Simulation summary

ZrLi2N2 (10-11) [P-3m1, trigonal], d_slab = 5.0 Å by PBEsol -> mean nearest-neighbour distance 2.053 Å, vertical distance between the film's topmost and bottommost nuclei 4.389 Å, shortest nearest-neighbor distance 1.941 Å
beta-CsCl (001), d_slab = 10.6 Å by PW91 -> computed E_gap 4.68 eV [experiment: bulk CsCl (Pm-3m): band gap = 8.4 eV (approximate, exciton absorption not clearly separated, optical absorption)]
Al4AsP2Sb [Pmm2, orthorhombic] by PBEsol0 (remark: doubtful: it includes the strain energy of another functional's geometry) -> mixing energy relative to Al4As3Sb and Al4P3Sb in the Pmm2 structure 7.383 meV/atom
Ru2YSi2 [I4/mmm, tetragonal] by PBEsol -> cell length a 4.135 Å, lattice constant c 9.500 Å, density 7.100 g/cm³, mean nearest-neighbour distance 2.514 Å, shortest nearest-neighbor distance 2.355 Å [experiment: a = 4.158, c = 9.546 Å (ThCr2Si2-type body-centered tetragonal, quoted experimental structure)]
zinc-blende CdSe [F-43m, cubic] by PBEsol -> average volume per atom 28.2 Å³ per atom [experiment: CdSe (P63mc): volume = 28.05 Å³/atom (diffraction)]
Zr2N (100) [P42/mnm, tetragonal], d_slab = 13.4 Å by PBE (remark: doubtful: it includes the strain energy of another functional's geometry) -> surface energy per unit area 2.29 J m⁻²
Mg4I5Br3, sheet by HSE06@PBE -> E_vac − E_VBM 6.92 eV
InCu2ScO4 [C2/m, monoclinic] by LDA (remark: doubtful) -> mh* (harmonic average over directions) 3.346 m_e
Ta2AgLiTe6 [C2/m, monoclinic] by PBE (remark: doubtful: it includes the strain energy of another functional's geometry) -> E_form -0.37 eV/atom
GaIn2P3 (100) [Imm2, orthorhombic], d_slab = 8.1 Å by PBEsol -> conduction band minimum below the vacuum level 4.02 eV
TiHfO4 (100) [C2, monoclinic], d_slab = 4.9 Å by PBEsol -> conduction band minimum below the vacuum level 4.18 eV
Ge2SSe [P21/m, monoclinic], sheet, 3L by WC (remark: doubtful) -> mh* (harmonic average over directions) 0.730 m_e
rhombohedral Sb2Se3, sheet, 2L by HSE06+D3(BJ) (remark: doubtful: the step to a band edge, which was taken from another method's bands, may not hold here) -> computed minimum vertical band gap 0.579 eV [experiment: bulk Sb2Se3 (phase not stated): smallest direct gap = 1.17 eV (polycrystal, stoichiometric)]
NbVSe4 (001) [P21/c, monoclinic], d_slab = 8.6 Å by r2SCAN (remark: doubtful: it includes the strain energy of another functional's geometry) -> surface energy per unit area 0.72 J m⁻²
Zn6S4SeTe [P3m1], neutral Te-on-Zn antisite (site 4 of 6), 36-atom cell, from the pure elements by PET-OMat-S+D3(BJ) (machine-learned potential) -> E_f 3.39 eV
Cd2AsBr [R3m] by PET-OMat-S+D3(BJ) (machine-learned potential) -> bulk modulus B 28 GPa
CuAgO4 (110) [Imma, orthorhombic], d_slab = 8.1 Å by PBEsol -> mean nearest-neighbour distance 1.827 Å, vertical distance between the film's topmost and bottommost nuclei 6.840 Å, shortest nearest-neighbor distance 1.268 Å
NbTaP2 [C2, monoclinic] by RPBE -> computed E_gap 0.00 eV
NbTa2TiC4 (11-20) [R3m, rhombohedral], d_slab = 7.9 Å by PBE -> mean nearest-neighbour distance 2.128 Å, vertical distance between the film's topmost and bottommost nuclei 6.350 Å, shortest nearest-neighbor distance 2.047 Å
Cd12Se9TeS2 [Cm, monoclinic] by PET-OMat-S (machine-learned potential) -> transverse sound velocity vt of the polycrystalline aggregate 1.716 km/s, θD from elastic constants 185.3 K
Nb4AsP3 [C2] by rSCAN (remark: doubtful: it includes the strain energy of another functional's geometry) -> E_form -1.01 eV/atom
Zn4TeO3 [P-43m, cubic] by RPBE (remark: doubtful: it includes the strain energy of another functional's geometry) -> E_form -0.84 eV/atom
Al9Nb2Ta (001) [Immm, orthorhombic], d_slab = 17.2 Å by PBEsol -> work function 4.38 eV
Al8Te2Se3S3 [Cm, monoclinic], sheet, 1-layer by vdW-DF-C09 (remark: doubtful) -> conduction band minimum below the vacuum level 3.77 eV